Computed values

formula; symmetry; case; functional; remark; result; experiment
Cd₃Mg₅S₄Se₄; P3m1; -; PBEsol; -; atomic volume 25.1 A^3/atom; -
ScTi₃N₄; P6₃/mmc; -; MACE-MPA-0 (machine-learned potential); -; E_f -1.80 eV/atom; -
Ir₇Sn; Fm3̄m; +2.4% [110] uniaxial strain; HSE06; -; computed electronic band gap 0.00 eV; -
Y₅Ge₂O₁₂; C2/m; -; MACE-MPA-0 (machine-learned potential); -; min. optical phonon freq. at Γ (imag. as negative) 104.8 1/cm; -
SrCa4Ag5; P4/mmm; -; HISS; -; computed electronic band gap 0.00 eV; -
Ta₆FeSb₂; P6̄2m; -; AM05; -; DOS within ~0.2 eV of EF 0.610 states/eV per atom; -
Ga₆As₅Sb; P3m1; using the Al₆As₅Sb cell parameters; r²SCAN; -; B0 65 GPa; -
Mg₂LaAs₂; P3̄m1; +1.5% equibiaxial strain in (0001); mBEEF; -; atomic volume 24.3 A^3/atom; -
orthorhombic SiSe₂; -; +1.5% equibiaxial strain in (001); LDA; doubtful: it relaxed to a cell whose proportions differ from the given one's by over 8%; atomic volume 26.5 A^3/atom; unstrained SiSe2 (Ibam): volume = 28.28 Å³/atom (diffraction)
Mg₄Hg₄TeSSe₆; Cm; -; r²SCAN; -; atomic volume 28.2 A^3/atom; -
TiWCo₉Cu; R3m; +0.75% [11̄00] uniaxial strain; PBEsol; -; atomic volume 11.1 A^3/atom; -
WReS₂Se₂; P6̄m2; -; LDA; -; DOS within ~0.2 eV of EF 0.514 states/eV per atom; -